1. CdSn4Se5 (space group I4/m): PET-MAD-S 1.6 (machine-learned potential) mean atomic volume 26.6 A^3/atom
2. As4 Ga3 P2 Sb3 (space group P3m1): DFT-PBEsol mean atomic volume 26.5 A^3/atom
3. cubic hafnium oxide: DFT-PBEsol mean atomic volume 10.7 A^3/atom; vs experimental value: volume 11.15 Å³/atom (diffraction)
4. As4 Be1 Mg1 Si2 (space group I-4): mBEEF mean atomic volume 21.0 A^3/atom
5. Pb3SnSe4 (space group C2/m), at 3 GPa: vdW-DF-cx mean atomic volume 27.6 A^3/atom
6. Au3 Fe1 Ti4 (space group P4/mmm), (110) plane strained biaxially by -0.75%: SevenNet-0 (machine-learned potential) mean atomic volume 16.0 A^3/atom
7. FeAs3O7 (space group C2221): DFT (r2SCAN) (remark: not the ground state; doubtful: it relaxed to a cell whose proportions differ from the given one's by over 8%) mean atomic volume 11.8 A^3/atom
8. Ge1 Re1 (space group P2_13): DFT (r2SCAN) mean atomic volume 14.7 A^3/atom
9. Al1 Ba2 Ni1 (space group R3m): PET-OMat-S (machine-learned potential) mean atomic volume 36.0 A^3/atom
10. orthorhombic cadmium diphosphide, under 2 GPa: DFT (r2SCAN) mean atomic volume 22.7 A^3/atom; vs experimental value: CdP2 (Pna21) at ambient pressure: volume 23.07 Å³/atom (diffraction)
11. VW3S7Te (space group P3m1): rVV10 mean atomic volume 19.3 A^3/atom
12. Al8 W1 (space group I4/mmm), (001) plane strained biaxially by +1%: hybrid DFT (HSE06) mean atomic volume 16.0 A^3/atom